{"compound": "YPt4Ge", "system": "(001) film, about 14 Å thick (on the ordered crystal's own axes), with La for the outermost Y", "method": "MVS", "calculated band-gap energy [eV]": 0.0}
{"compound": "PbVO3Cl", "space_group": "Pnma", "observed": "band gap 2.25 eV (powder, diffuse reflectance)", "method": "TM", "calculated band-gap energy [eV]": 2.2}
{"compound": "barium gold antimonide Ba2AuSb", "system": "(110) slab, slab thickness of about 12 Å, indexed in the ordered cell, Sb atoms nearest the surface replaced with P", "method": "HSE", "calculated band-gap energy [eV]": 0.9}
{"compound": "Sr6S5Se", "space_group": "C2/m", "system": "(010) facet, d_slab = 19.1 Å", "method": "r2SCAN+rVV10", "calculated band-gap energy [eV]": 2.4}
{"compound": "Zr2N2S", "space_group": "P-3m1", "system": "(11-20) surface, 3.6 Å film", "observed": "Zr2N2S (P63/mmc): optical gap 2.9 eV (film, nanostructure, 99 nm, ellipsometry)", "method": "HSE03", "calculated band-gap energy [eV]": 1.5}
{"compound": "vanadium thallium fluoride VTlF2", "space_group": "R-3m", "system": "(11-20) facet, d_slab = 6.5 Å", "method": "HSE", "calculated band-gap energy [eV]": 0.0}
{"compound": "Sr2CaP2O8", "space_group": "R-3m", "method": "HSE", "calculated band-gap energy [eV]": 7.4}
{"compound": "VMo11 intermetallic", "system": "(001) slab, ~13 Å thick ({110} of the parent cubic lattice)", "method": "HSE", "calculated band-gap energy [eV]": 0.0}
{"compound": "barium iodide BaI4", "space_group": "P-1", "method": "HSE12", "calculated band-gap energy [eV]": 2.5}
{"compound": "tungsten molybdenum aluminum nitride WMoAl2N4", "space_group": "P3m1", "system": "(11-20) facet, d_slab = 6.0 Å", "method": "HISS", "calculated band-gap energy [eV]": 1.2}
{"compound": "Cd3SSeTe", "space_group": "Imm2", "method": "HSE06@PBE", "calculated band-gap energy [eV]": 1.2}
{"compound": "Ta4Mo intermetallic", "space_group": "I4/m", "method": "LDA (VWN)", "calculated band-gap energy [eV]": 0.0}
{"compound": "gold tin bismuth antimonide Au6Sn2Bi3Sb", "space_group": "Amm2", "method": "GGA-PBEsol", "calculated band-gap energy [eV]": 0.0}
{"compound": "K2NiF4-type Sr2CrO4", "observed": "Sr2CrO4 (I4/mmm): band gap 0.3 eV (film, in-plane optical conductivity)", "method": "HSE", "remark": "doubtful", "calculated band-gap energy [eV]": 0.3}
{"compound": "Pd2Ni intermetallic", "space_group": "I4/mmm", "method": "HSEsol", "calculated band-gap energy [eV]": 0.0}
{"compound": "vanadium molybdenum carbide VMo2C2", "space_group": "R-3m", "system": "(11-20) facet, d_slab = 5.9 Å", "method": "r2SCAN+SOC", "calculated band-gap energy [eV]": 0.0}